Computed values

Measurements on AlGdO3 (Pnma) find an optical gap of 7.08 eV (host exciton energy). At the r2SCAN meta-GGA level, AlGdO3 perovskite (Pnma, no. 62) shows a calculated band gap of 4.75 eV.

According to HSE06 hybrid DFT, tetragonal Al3Ga2Hf (P-4m2, no. 115) has a calculated band gap of 0.00 eV.

At the HISS level, monoclinic ordered Rb0.5K0.5SbS2 (C2, no. 5) shows a calculated band gap of 2.71 eV.

According to BEEF-vdW, monoclinic SnCuPt4 (C2/m, no. 12) has a calculated band gap of 0.00 eV.

At the HSE06 hybrid DFT level, a (100)-oriented orthorhombic Mo2W3V3 surface (Immm, no. 71) (6.1 Å thin film) shows a calculated band gap of 0.00 eV.

At the DFT (PBEsol) level, a (100)-oriented monoclinic In3Pt2Y2 surface (C2/m, no. 12) (9.5 Å thin film) shows a calculated band gap of 0.00 eV.

According to HSE06 hybrid DFT, a (010)-oriented monoclinic Ni3Pd surface (C2/m, no. 12) (3.9 Å thin film) has a calculated band gap of 0.00 eV.

At the HSE06 hybrid DFT level, a (11-20)-oriented hexagonal AuHf4C2P surface (P-6m2, no. 187) (5.0 Å thin film) shows a calculated band gap of 0.00 eV.